First-principles data

Al (I41/amd); r²SCAN; volume: 18.8 Å³/atom; vs experiment: Al (Fm-3m): volume = 16.41 Å³/atom (diffraction)
B32 lithium aluminide; RPBE; volume: 16.4 Å³/atom
hexagonal LiO (P63/mmc); LDA; volume: 7.8 Å³/atom; vs experiment: volume = 8.47 Å³/atom (diffraction)
TaTiC (P3m1); PBEsol; volume: 13.1 Å³/atom